InAl<sub>3</sub>P<sub>2</sub>As<sub>2</sub> (#160), under biaxial strain of -1% in the (0001) plane; PBEsol+D3(BJ); volume per atom: 22 Å^3/atom
ditantalum silicide (#194); PET-OMat-S (machine-learned potential); volume per atom: 16 Å^3/atom
delta-Pd<sub>2</sub>Al<sub>3</sub> (#164); SG4; average DOS within approximately ±0.2 eV of the Fermi level: 0.236 states/eV per atom
gamma-trisilicon tetranitride (#227), under biaxial strain of +1% in the (111) plane; HSE06 hybrid DFT; volume per atom: 8 Å^3/atom [observed: unstrained Si3N4 (P63/m): volume = 10.39 Å³/atom (200 K, diffraction)]
PtCu (#129); optB88-vdW; average DOS within approximately ±0.2 eV of the Fermi level: 0.786 states/eV per atom; average band velocity magnitude at E<sub>F</sub>: 4.387 10⁵ m/s
L21 VRu<sub>2</sub>Si, external pressure of 2.5 GPa; DFT-LDA (remark: not the ground state); magnetic moment: 0.2 μB per atom
Cs<sub>2</sub>Na<sub>2</sub>SeTe (#99); r2SCAN0; volume per atom: 37 Å^3/atom
SrCaAsCl (#160); TASK; effective mass of electrons: 0.50 m₀
In<sub>7</sub>P<sub>4</sub>As<sub>3</sub> (#160); HSE06 hybrid DFT; theoretical direct band gap: 0.881 eV
WTi<sub>2</sub>VC<sub>4</sub> (#25), in the unit cell of WMo<sub>2</sub>VC<sub>4</sub>; HSE12s; theoretical energy band gap: 0.0 eV
Hf<sub>2</sub>SSe<sub>2</sub>Te (#156); DFT-LDA; volume per atom: 24 Å^3/atom
Mg<sub>2</sub>ZnCd<sub>3</sub>Se<sub>2</sub>Te<sub>4</sub> (#5); DFT (PBEsol); B<sub>0</sub>: 44 GPa
barium zirconium oxide (#140), applied [110]–[001] shear of +1.5%; r2SCAN+D3(BJ)-ATM; lowest zone-center optical phonon frequency (negative if imaginary): 17.00 cm⁻¹; average electronic part of the relative permittivity: 4.487; direction-averaged n(0): 2.118 [observed: unstrained BaZrO3 (Pm-3m): electronic permittivity = 4]
Au<sub>2</sub>B (#194); r2SCAN meta-GGA; volume per atom: 14 Å^3/atom
disodium tin trioxide (#15); DFT (PBEsol); average electronic part of the relative permittivity: 3.134; direction-averaged n(0): 1.770
Zr3BN (R32); DFT-LDA (remark: doubtful: it includes the strain energy of another functional's geometry); formation energy per atom: -1.2 eV per atom
germanium(II) sulfide (#156), under biaxial strain of +1% in the (0001) plane; HSE12s; theoretical energy band gap: 0.9 eV [observed: unstrained GeS (Pnma): band gap = 1.8 eV (300 K)]
L12 TiNi<sub>3</sub> (#221); DFT (PBEsol); formation energy per atom: -0.5 eV per atom [observed: TiNi3 (P63/mmc): formation enthalpy = -140.16 kJ/mol (298 K)]
SiGe (Pmma); DFT (PBEsol); volume per atom: 21 Å^3/atom
CdSnTeO<sub>6</sub> (#149); HSE06 hybrid DFT (remark: without LO-TO splitting); highest-frequency Γ mode without LO–TO splitting: 708 cm⁻¹
LiCaRuGa<sub>3</sub> (#160); r2SCAN+SOC; volume per atom: 18 Å^3/atom
InS (C2/m); r2SCAN+D3(BJ); volume per atom: 26 Å^3/atom [observed: InS (Pnnm): volume = 23.29 Å³/atom (diffraction)]
Cs<sub>2</sub>TeCl<sub>4</sub>Br<sub>2</sub> (#139); HSE06 hybrid DFT; theoretical energy band gap: 2.9 eV
SrMgS<sub>2</sub>O<sub>8</sub> (#164); HSE06 hybrid DFT; volume per atom: 13 Å^3/atom
CdZn<sub>3</sub>Te<sub>4</sub> (#115), under biaxial strain of -1.6% in the (001) plane; DFT (PBEsol); volume per atom: 29 Å^3/atom
RbNaZn<sub>2</sub>As<sub>2</sub> (#164), in the unit cell of RbNaZn<sub>2</sub>P<sub>2</sub>; HSE06 hybrid DFT; theoretical energy band gap: 1.3 eV
Na<sub>2</sub>ThAu<sub>2</sub>Te<sub>4</sub> (#12); HSE06 hybrid DFT; theoretical energy band gap: 1.2 eV
Rb2KIrO6 (Fm-3m); HSE06 hybrid DFT; theoretical energy band gap: 1.4 eV
CrMoNi<sub>8</sub> (#83); TM; average DOS within approximately ±0.4 eV of the Fermi level: 1.229 states/eV per atom; energy of mixing ΔE<sub>mix</sub> (reference states: MoNi<sub>4</sub> and CrNi<sub>4</sub>, both in space group I4/m): 5.672 meV per atom
YSc<sub>2</sub>GaN<sub>4</sub> (#25); r2SCAN+rVV10; effective mass of electrons: 0.75 m₀
ZrSiNbN<sub>3</sub> (#156); revTPSS (remark: doubtful: it includes the strain energy of another functional's geometry); formation energy per atom: -0.9 eV per atom
CaCd<sub>3</sub>O<sub>4</sub> (#221); DFT (PBEsol); volume per atom: 13 Å^3/atom